Simulation summary

formula	space group	measured	functional	result
ScTeCl	Pmmn	-	rev-vdW-DF2	enthalpy of formation -1.68 eV atom⁻¹
C₂H₆Zn	P2₁/c	volume 10.61 Å³/atom (150 K, diffraction)	r²SCAN+D3(BJ)	volume per atom 9.3 Å³/atom